Calculated properties

compound  symmetry  functional  result  experiment
MgTlI3  P21/m  r2SCAN+rVV10  mass density 5.492 g/cc; mean nearest-neighbor separation 2.984 Å; lattice constant a 8.925 Å; cell length b 4.335 Å; c 9.610 Å; interaxial angle β in the conventional cell 97.70 °  -
Ga$_2$Y  P6/mmm  GGA-PBEsol  mass density 6.254 g/cc; mean nearest-neighbor separation 2.648 Å; lattice constant a 4.161 Å; c 4.044 Å; mean distance between the yttrium site and the 14 closest atoms 3.269 Å  a = 4.211, c = 4.112 Å (diffraction)
NbTaAsP  Cm  r2SCAN meta-GGA  mass density 9.467 g/cc; mean nearest-neighbor separation 2.551 Å; lattice constant a 12.06 Å; cell length b 3.386 Å; c 6.795 Å; interaxial angle β in the conventional cell 106.3 °  -
YCd$_2$Si$_2$  I4/mmm  r2SCAN meta-GGA  mass density 5.954 g/cc; mean nearest-neighbor separation 2.665 Å; lattice constant a 4.162 Å; c 11.91 Å; mean distance between the cadmium site and the 8 closest atoms 2.854 Å  -
CdSrO2  R-3m  r2SCAN meta-GGA  mass density 6.486 g/cc; mean nearest-neighbor separation 2.436 Å; lattice constant a 3.520 Å; c 16.61 Å; mean distance between the cadmium site and the 6 closest atoms 2.413 Å  -
CoPtCu10  C2/m  r2SCAN meta-GGA  mass density 10.37 g/cc; mean nearest-neighbor separation 2.523 Å; lattice constant a 7.319 Å; cell length b 7.240 Å; c 5.676 Å; interaxial angle β in the conventional cell 108.7 °  -
AlAg$_6$Cd  P4/mmm  r2SCAN meta-GGA  mass density 9.430 g/cc; mean nearest-neighbor separation 2.860 Å; lattice constant a 5.905 Å; c 3.973 Å; mean distance between the cadmium site and the 12 closest atoms 2.934 Å  -
Pt2GeSi  Pmn21  r2SCAN meta-GGA  mass density 12.94 g/cc; mean nearest-neighbor separation 2.452 Å; lattice constant a 3.642 Å; cell length b 5.744 Å; c 6.021 Å; mean distance between the platinum site and the 10 closest atoms 2.717 Å  -